First-principles data

CaMgPb (P4/nmm), P = 2 GPa by r2SCAN -> mean atomic volume 27.0 Å^3/atom
wolframite-type scandium tantalate by LDA -> mean atomic volume 11.2 Å^3/atom
SrCa2SSe2 (Immm) by HSE06 -> mean atomic volume 26.7 Å^3/atom
TaMo3 (P4/nmm) by r2SCAN -> mean atomic volume 16.2 Å^3/atom
Al4P2AsSb (Amm2), -1.5% biaxial strain in the (001) plane by PET-OMat-S+D3(BJ) (machine-learned potential) -> mean atomic volume 22.6 Å^3/atom
MnRh (Pm-3m), +2.4% equibiaxial strain in (110) by AM05 -> mean atomic volume 13.7 Å^3/atom; vs observed: unstrained MnRh (Pm-3m): volume 14.20 Å³/atom (diffraction)
K3OI (P4/mmm) by HSE06 -> mean atomic volume 30.3 Å^3/atom; vs observed: K3OI (Pm-3m): volume 29.49 Å³/atom (diffraction)
WO3 (tungsten trioxide) (Pbcn), P = 9 GPa by HSE06 -> mean atomic volume 12.1 Å^3/atom; vs observed: WO3 (P21/c) at ambient pressure: volume 13.24 Å³/atom (diffraction)
reidite (zirconium silicate) (I41/a) by PET-OMat-S (machine-learned potential) -> mean atomic volume 10.1 Å^3/atom; vs observed: volume 9.81 Å³/atom (diffraction)
AlB2-type hafnium diboride (P6/mmm), -1% [1-100] uniaxial strain by r2SCAN -> mean atomic volume 9.8 Å^3/atom; vs observed: unstrained HfB2 (P6/mmm): volume 9.90 Å³/atom (diffraction)
Co2NiGa (F-43m) by r2SCAN+rVV10 -> mean atomic volume 11.5 Å^3/atom
S (sulfur) (C2221), -1.5% equibiaxial strain in (001) by rev-vdW-DF2 -> mean atomic volume 23.5 Å^3/atom; vs observed: unstrained S (Fddd): volume 25.32 Å³/atom (diffraction)